Crystal; Symmetry; Functional; E_f [eV/atom]; experiment
In2AlN3; Cmc21; r2SCAN; -0.60; -
AlSbO3; No. 160; LDA; -2.41; -
Sn3In2Ba3; No. 63; r²SCAN+rVV10; -0.73; -
Ni4Fe; No. 65; r2SCAN; -0.10; -
Zn9Pd2Ce; No. 141; r2SCAN; -0.40; -
TcHf3Sr24O32; No. 221; HSEsol; -2.97; -
IrMo5V6; No. 71; r2SCAN; -0.27; -
LiNdO2; P21/c; r2SCAN; -3.01; -
Ta3InO9; No. 11; r2SCAN; -2.82; -
La36W5O72S; No. 2; r2SCAN; -3.43; -
AlB2-type ZrB2; No. 191; r²SCAN+rVV10; -1.08; formation enthalpy -322.59 kJ/mol, or -1.1145 eV/atom (298 K)
Pb2SiO6; No. 72; r2SCAN; -1.43; -
Hf2ScSb; No. 63; r2SCAN; -0.60; -
Cs2LiScCl6; Fm-3m; r²SCAN+rVV10; -2.47; -
Bi3Pd; No. 204; r2SCAN; -0.13; -
orthorhombic SrPbO3; Pnma; r2SCAN; -1.93; formation enthalpy -949.4 kJ/mol (powder, 298.15 K, isoperibol solution calorimetry in 6M HCl)
V2CuO6; No. 2; r2SCAN; -2.12; -
Sr8Bi11AsO38; P2; r²SCANh; -1.58; -
Mo16SnZr7O64; No. 12; rev-vdW-DF2; -2.40; -
Ca2Pd3Cu; R-3m; r2SCAN; -0.63; -
IrInO4; No. 65; r2SCAN; -1.22; -
PtMg2Ca; No. 63; r2SCAN; -0.68; -
V2HfO6; No. 60; r²SCAN+U; -2.92; -
Ti5Te; No. 12; r2SCAN; -0.24; -